| crystal | symmetry | system | method | remark | mean atomic volume [A^3/atom] | experiment |
|---|---|---|---|---|---|---|
| Mn6PtNiN2 (manganese platinum nickel nitride) | P4/mmm | -1.2% equibiaxial strain in (001) | r2SCAN+rVV10 | - | 9.9 | - |
| DyFe3B (dysprosium iron boride) | Imma | - | DFT (PBE) | - | 14.2 | - |
| Ga5AlAs6 (gallium aluminum arsenide) | P3m1 | - | DFT (PBE) | - | 23.7 | - |
| potarite (PdHg) | P4/mmm | +3% equibiaxial strain in (001) | PET-OMat-S (machine-learned potential) | - | 18.3 | unstrained PdHg (P4/mmm): volume 16.95 Å³/atom (diffraction) |
| Al4Te2SeS | P3m1 | -3% biaxial strain in the (0001) plane | CHGNet 0.3.0+D3(BJ) (machine-learned potential) | - | 24.3 | - |
| Hg2SeTe | R3m | - | Stillinger-Weber (force field) | - | 30.8 | - |
| ordered Hf0.25Ti0.75N | C2/m | +1.5% equibiaxial strain in (001) | PET-OMat-S (machine-learned potential) | - | 10.4 | - |
| ordered Sn2.5Si1.5C | Cm | - | r2SCAN meta-GGA | - | 20.8 | - |
| Ti6BSn2 | P-62m | - | PET-OMat-S (machine-learned potential) | - | 17.0 | - |
| CrP (chromium phosphide) | Fm-3m | - | DFT (PBEsol) | - | 13.9 | CrP (Pnma): volume 12.47 Å³/atom (diffraction) |
| ordered ZnSe0.5Te0.5 | R3m | - | WC | - | 25.8 | - |
| SnVN2F2 | Pm | - | DFT (PBEsol) | - | 12.3 | - |
| mattagamite (CoTe2) | - | - | rev-vdW-DF2 | - | 21.7 | volume 21.60 Å³/atom (diffraction) |
| BaSrHfTiO6 | Pmm2 | - | MACE-MPA-0 (machine-learned potential) | - | 13.8 | - |
| CoNiTi2O6 (cobalt nickel titanium oxide) | R3 | - | rigid-ion Morse (force field) | not the ground state | 10.5 | - |
| cubic SrTiO3 | Pm-3m | -2.4% equibiaxial strain in (110) | rigid-ion Morse (force field) | - | 11.7 | unstrained SrTiO3 (Pm-3m): volume 11.85 Å³/atom (diffraction) |
| Cd3BN3 | P4/mmm | - | SevenNet-l3i5 (machine-learned potential) | - | 14.1 | - |
| Ag2InGaSe4 | Ama2 | - | DFT (PBE) | - | 27.7 | - |
| MgPb4S3Se2 | Cm | - | DFT (PBE) | - | 26.6 | - |
| YNbSe2Te2 | P-6m2 | under an applied pressure of 2 GPa | r2SCAN+D3(BJ) | - | 26.1 | - |
| Sr3NbRu2O9 (strontium niobium ruthenium oxide) | Cmmm | - | MACE-MPA-0 (machine-learned potential) | - | 13.0 | - |
| TaV4WC6 (tantalum vanadium tungsten carbide) | P-6 | - | PET-OMat-S (machine-learned potential) | - | 9.8 | - |
| Sr2HfNbO6 (strontium hafnium niobium oxide) | P4/mmm | under an applied pressure of 3 GPa | DFT (PBEsol) | - | 13.2 | - |
| ordered PdSi0.25Ge0.75 | Pm | - | r2SCAN meta-GGA | - | 15.8 | - |